Calculated properties

| Crystal | Space group | Case | Theory | Volume [Å³ per atom] | experiment |
|---|---|---|---|---|---|
| LaTiN2 | P4/mmm | - | TM | 14.4 | - |
| CsAcSe2 | R-3m, No. 166 | - | r²SCAN+D3(BJ)-ATM | 38.2 | - |
| A15 Ta3Au | Pm-3n | -0.5% biaxial strain in the (001) plane | MACE-MPA-0 (machine-learned potential) | 17.2 | unstrained Ta3Au (Pm-3n): volume 17.78 Å³/atom (diffraction) |
| Y2RuSi2 | P4/mbm | - | DFT (PBEsol) | 18.6 | - |
| chalcopyrite zinc tin arsenide | - | (001)-plane biaxial strain: -0.5% | PET-MAD-S 1.6 (machine-learned potential) | 25.2 | unstrained ZnSnAs2 (I-42d): volume 25.04 Å³/atom (diffraction) |
| Co2ZnGe2 | P-3m1, No. 164 | - | HISS | 12.8 | - |
| LaAg2Au2 | Immm, No. 71 | - | HSEsol | 21.1 | - |
| Nb4WC2N3 | P-6m2, No. 187 | - | DFT (PBEsol) | 10.7 | - |
| Mn4Al3In | I4/mmm, No. 139 | - | DFT (PBEsol) | 13.7 | - |
| K2NaLiZn2Te4 | C222 | - | r2SCAN meta-GGA | 30.1 | - |
| HfTiB4 | P6/mmm, No. 191 | m/n superlattice, m = 2, n = 2 | DFT (PBEsol) | 9.1 | - |
| Ba2SrTl3S3Cl3 | Cm, No. 8 | - | r²SCAN+rVV10 | 32.2 | - |